{"formula": "Ba2LaCu3O7", "sg": "Pmmm", "xc": "PBE+rVV10L", "remark": "doubtful", "density of electronic states g(E) within roughly 0.4 eV on either side of the Fermi level [states/eV per atom]": 0.375}
{"formula": "HfTaSi", "sg": "Amm2", "case": "Y substituting for Hf (next to 6 Si and 4 Ta), 12.5% Y", "xc": "DFT-PBE", "remark": "doubtful: the average over energy may be far from the value at the Fermi level itself, and can even change the other way", "density of electronic states g(E) within roughly 0.4 eV on either side of the Fermi level [states/eV per atom]": 0.682}
{"formula": "W2MoN3", "sg": "Cm, No. 8", "case": "vanadium substitutional on molybdenum, site fraction 1/6", "xc": "DFT (r2SCAN)", "density of electronic states g(E) within roughly 0.4 eV on either side of the Fermi level [states/eV per atom]": 0.509}
{"formula": "HfNiSi2", "sg": "Pmn2_1, No. 31", "case": "point defect Pd_{Ni}, with 25% palladium", "xc": "DFT-PBEsol", "density of electronic states g(E) within roughly 0.4 eV on either side of the Fermi level [states/eV per atom]": 0.311}
{"formula": "ZrBrCl", "sg": "P4/nmm, No. 129", "case": "neutral point defect V_{Cl}, 24 atoms/cell", "xc": "DFT-PBE", "remark": "doubtful", "density of electronic states g(E) within roughly 0.4 eV on either side of the Fermi level [states/eV per atom]": 1.042}
{"formula": "Li2AgF4", "sg": "C2/c", "case": "Mg substituting for Li (site 1 of 2), 25% Mg", "xc": "DFT-PBE", "remark": "doubtful: the average over energy may be far from the value at the Fermi level itself, and can even change the other way", "density of electronic states g(E) within roughly 0.4 eV on either side of the Fermi level [states/eV per atom]": 0.304}
{"formula": "Ti2MoAl", "sg": "Fm-3m, No. 225", "case": "neutral point defect V_{Ti}, 32 atoms/cell", "xc": "DFT-PBEsol", "density of electronic states g(E) within roughly 0.4 eV on either side of the Fermi level [states/eV per atom]": 0.777}
{"formula": "PdTeSe", "sg": "P3m1, No. 156", "case": "point defect I_{Se}, site fraction 1/9", "xc": "DFT (r2SCAN)", "density of electronic states g(E) within roughly 0.4 eV on either side of the Fermi level [states/eV per atom]": 0.421}
{"formula": "FeB-type HfSi", "case": "neutral point defect V_{Si}, 32 atoms/cell", "xc": "DFT-PBEsol", "density of electronic states g(E) within roughly 0.4 eV on either side of the Fermi level [states/eV per atom]": 0.406}
{"formula": "Sc6NiTe2", "sg": "P31m, No. 157", "xc": "vdW-DF-cx", "density of electronic states g(E) within roughly 0.4 eV on either side of the Fermi level [states/eV per atom]": 1.092}
{"formula": "Cs2TiPCl", "sg": "P-6m2, No. 187", "case": "point defect As_{P}, site fraction 1/7", "xc": "DFT (r2SCAN)", "density of electronic states g(E) within roughly 0.4 eV on either side of the Fermi level [states/eV per atom]": 0.468, "spin polarization near the Fermi level [%]": 77.46, "total spin moment per cell [μB]": 13.3, "maximum local spin moment [μB]": 1.385}
{"formula": "SnGe5Si2", "sg": "P3m1, No. 156", "case": "neutral point defect Si_{Ge} (site 5 of 5), 32 atoms/cell", "xc": "GFN1-xTB (tight binding)", "density of electronic states g(E) within roughly 0.4 eV on either side of the Fermi level [states/eV per atom]": 0.106}
{"formula": "Pd", "sg": "Fm-3m, No. 225", "xc": "DFT-PBEsol", "remark": "doubtful", "density of electronic states g(E) within roughly 0.4 eV on either side of the Fermi level [states/eV per atom]": 1.626}
{"formula": "GeSi8C3", "sg": "P3m1, No. 156", "case": "neutral point defect V_{Si} (site 3 of 8), 36 atoms/cell", "xc": "PBE+D3(BJ)", "density of electronic states g(E) within roughly 0.4 eV on either side of the Fermi level [states/eV per atom]": 0.178}
{"formula": "WReO6", "sg": "P4/mmm", "xc": "DFT (r2SCAN)", "remark": "doubtful", "density of electronic states g(E) within roughly 0.4 eV on either side of the Fermi level [states/eV per atom]": 0.167}
{"formula": "fcc Th", "xc": "r²SCAN+rVV10", "density of electronic states g(E) within roughly 0.4 eV on either side of the Fermi level [states/eV per atom]": 1.181}
{"formula": "Si4GeC3", "sg": "P-43m", "case": "N substituting for C, 1 in 12", "xc": "PBEsol+D3(BJ)", "density of electronic states g(E) within roughly 0.4 eV on either side of the Fermi level [states/eV per atom]": 0.069}
{"formula": "LiAlGe", "sg": "F-43m, No. 216", "case": "point defect As_{Ge}, site fraction 1/16", "xc": "DFT-PBEsol", "density of electronic states g(E) within roughly 0.4 eV on either side of the Fermi level [states/eV per atom]": 0.094}
{"formula": "CsOs2O6", "sg": "I4_1/amd, No. 141", "case": "point defect N_{O}, site fraction 1/24", "xc": "DFT-PBEsol", "remark": "doubtful: the average over energy may be far from the value at the Fermi level itself, and can even change the other way", "density of electronic states g(E) within roughly 0.4 eV on either side of the Fermi level [states/eV per atom]": 0.525}
{"formula": "RbCu4S3", "sg": "P4/mmm, No. 123", "case": "point defect P_{S} (8-fold site), site fraction 1/12", "xc": "DFT-PBE", "density of electronic states g(E) within roughly 0.4 eV on either side of the Fermi level [states/eV per atom]": 0.405}
{"formula": "LaNbGe3", "sg": "P6_3/mmc, No. 194", "xc": "DFT (r2SCAN)", "density of electronic states g(E) within roughly 0.4 eV on either side of the Fermi level [states/eV per atom]": 0.385}
{"formula": "Co", "sg": "Fm-3m, No. 225", "case": "neutral point defect V_{Co}, 27 atoms/cell", "xc": "DFT (r2SCAN)", "density of electronic states g(E) within roughly 0.4 eV on either side of the Fermi level [states/eV per atom]": 0.718, "spin polarization near the Fermi level [%]": -65.54, "total spin moment per cell [μB]": 47.72, "maximum local spin moment [μB]": 1.978}
{"formula": "Fe3N", "sg": "P6322", "xc": "DFT-PBEsol", "density of electronic states g(E) within roughly 0.4 eV on either side of the Fermi level [states/eV per atom]": 0.918, "spin polarization near the Fermi level [%]": -36.29, "maximum local spin moment [μB]": 1.947, "experiment": "ordered moment 2.2 μB (powder, for Fe, 4.2 K, time-of-flight neutron diffraction)"}
{"formula": "HfTi6N7", "sg": "I4/mmm, No. 139", "case": "point defect S_{N} (site 3 of 4), with 7.14% sulfur", "xc": "WC", "density of electronic states g(E) within roughly 0.4 eV on either side of the Fermi level [states/eV per atom]": 0.385}